Simulation summary

* CuAl2BiSe2 (I-4m2): HSE06 calculated band gap 0.64 eV
* aluminum monoxycarbide (Al2CO) (P-4m2), +2% biaxial strain in the (001) plane: r2SCAN energy relative to the unstrained cell 6.576 meV/atom, mean in-plane stress, positive in tension 4.746 GPa
* Fe7Al2 (P-3m1), +1.2% biaxial strain in the (0001) plane: r2SCAN strain normal to the (0001) plane -0.365 %
* LaYInGe (Amm2): HSE06 density of states within about 0.4 eV of the Fermi level 0.581 states/eV per atom
* Pt8Re (I4/mmm): PET-OMat-S (machine-learned potential) (remark: without LO-TO splitting) highest zone-center phonon 170 cm-1
* NbHfSe3Te (P3m1): r²SCAN+rVV10 formation energy -1.06 eV/atom
* K4SnGeSe2Te2 (Pm): HISS volume 37.9 Å³/atom
* Cd4SnTe5 (R3m): PBEsol (remark: without LO-TO splitting) highest zone-center phonon 155 cm-1
* ScTa2Ru3 (P4/mmm), on the lattice of LaTa2Ru3: PBEsol+SOC density of states within about 0.2 eV of the Fermi level 0.709 states/eV per atom
* InPb3O (Pm-3m): SevenNet-0 (machine-learned potential) elastic constant C11 60.73 GPa, elastic constant C12 23.50 GPa, elastic constant C44 -1.88 GPa
* B1 silicon carbide: HSE06 (remark: doubtful: it includes the strain energy of another functional's geometry) energy relative to the P63mc structure 793.1 meV/atom
* Zn2Hg2CdSe5 (Imm2): PET-OMAD-S (machine-learned potential) formation energy -0.45 eV/atom
* wurtzite cadmium(II) sulfide, at 1.5 GPa: r2SCAN volume 24.9 Å³/atom [experimental value: CdS (P63mc) at ambient pressure: volume 25.12 Å³/atom (diffraction)]
* Sc3GeSe2 (Immm): LDA (remark: without LO-TO splitting) highest zone-center phonon 269 cm-1
* La2MgSiO6 (I4/m), -2.4% biaxial strain in the (001) plane: HSE06 volume 10.6 Å³/atom
* stannite HgCu2SiTe4, +2% biaxial strain in the (110) plane: PET-MAD-S 1.6+D3(BJ) (machine-learned potential) lowest optical phonon at the zone centre (negative if imaginary) 34.51 cm⁻¹